According to r2SCAN, tetragonal RhCu4 (space group #87) (remark: doubtful: the average over energy may be far from the value at the Fermi level itself, and can even change the other way) has a density of states within about 0.4 eV of the Fermi level of 0.569 states/eV per atom. According to r2SCAN, zinc blende cobalt mononitride has a volume of 9 Å³ per atom. According to HSE06, orthorhombic CoPdB2 (space group #26) (m/n superlattice, m = 1, n = 1) has a density of states within about 0.4 eV of the Fermi level of 0.314 states/eV per atom. At the HSE06 level, Ca2VO3 (space group P-3m1) (remark: not the ground state) shows a net moment of 0.5 μB per atom. According to SevenNet-l3i5 (machine-learned potential), hexagonal NaBC (space group #194) has a volume of 10 Å³ per atom. According to r2SCAN, tetragonal zinc selenide (space group #136) has a volume of 24 Å³ per atom. Experiment gives ZnSe (F-43m) a volume of 22.55 Å³/atom (diffraction). At the r2SCAN level, monoclinic CoAgCu4 (space group #12) (m/n superlattice, m = 2, n = 2) shows a density of states within about 0.4 eV of the Fermi level of 0.423 states/eV per atom, a spin polarisation near the Fermi level of -29.81 % and a largest spin moment on one atom of 1.892 μB. At the optB88-vdW level, orthorhombic Zr2CoNiGe2 (space group #26) (m/n superlattice, m = 1, n = 1) (remark: doubtful: it includes the strain energy of another functional's geometry) shows an energy of formation of -0.7 eV per atom.